Simulation summary

Crystal	Symmetry	expt.	Functional	Remark	Result
corundum-type Rh<sub>2</sub>O<sub>3</sub>	-	-	r2SCANh	-	volume per atom 10.5 Å³/atom
BiSeI	Pnma	a = 8.707, b = 4.22, c = 10.584 Å (on the paper's own axes)	revPBE	it relaxed far from the starting structure	lattice parameter a 11.850 Å; b-axis lattice constant 4.388 Å; cell parameter along the c axis 13.190 Å
K2Sn2S5	C2/c	band gap 2.36 eV (monoclinic)	r2SCAN0	-	theoretical band-gap energy 3.40 eV
KTaO3	Pm-3m	electronic permittivity 4.3 (single crystal, infrared reflectivity)	PBE+D3	-	optical permittivity ε<sub>opt</sub> 5.37
RbTi2(PO4)3	R-3c	-	LAK	-	enthalpy of formation -2.82 eV/atom
Bi12SiO20	I23	shear modulus 33 GPa, Young's modulus 84 GPa, Poisson's ratio 0.28, C11 129.8 GPa (cubic, single crystal, 298 K), C12 30.2 GPa	rev-vdW-DF2	-	isotropic shear modulus 33.2 GPa; isotropic modulus of elasticity E 84.3 GPa; aggregate Poisson's ratio 0.271; elastic stiffness constant C<sub>11</sub> 125 GPa; elastic stiffness constant C<sub>12</sub> 29.3 GPa; elastic stiffness constant C<sub>13</sub> 29.3 GPa
AlOCl	Pmmn	a = 3.61, b = 3.62, c = 7.67 Å (diffraction, on the paper's own axes)	PBE+D3	-	lattice parameter a 3.151 Å; b-axis lattice constant 3.637 Å; cell parameter along the c axis 7.856 Å
calomel (HgCl)	-	volume 27.35 Å³/atom (diffraction)	r2SCAN	-	volume per atom 28.3 Å³/atom
NaFeO<sub>2</sub>	Pna2<sub>1</sub>	NaFeO2 (R-3m): saturation moment per atom 1.25 μB (in a saturating field, pulsed-field magnetization to 25 T)	r2SCAN+U	in its own antiferromagnetic order	net spin moment 0.00 μB/atom
zinc-blende ZnSe	F-43m	volume 22.55 Å³/atom (diffraction)	PBEsol	-	volume per atom 22.4 Å³/atom
Y<sub>2</sub>Fe<sub>14</sub>B	P4<sub>2</sub>/mnm	-	r2SCAN+rVV10	-	cohesion energy 5.02 eV/atom
tetragonal BiOBr	P4/nmm	-	r2SCAN0	-	highest zone-center phonon frequency with LO-TO splitting 555 cm^-1
GdPt	Pnma	volume 22.25 Å³/atom (diffraction)	PBEsol	-	volume per atom 21.9 Å³/atom
rock-salt ZrC	Fm-3m	bulk modulus 206 GPa (298 K)	optB88-vdW	-	bulk modulus 225 GPa
B1 AgBr	-	formation enthalpy -100.4 kJ/mol (298.15 K)	HSE06	-	enthalpy of formation -0.49 eV/atom
RbFeMo2O8	P-3m1	-	revTPSS	-	theoretical direct band gap 1.47 eV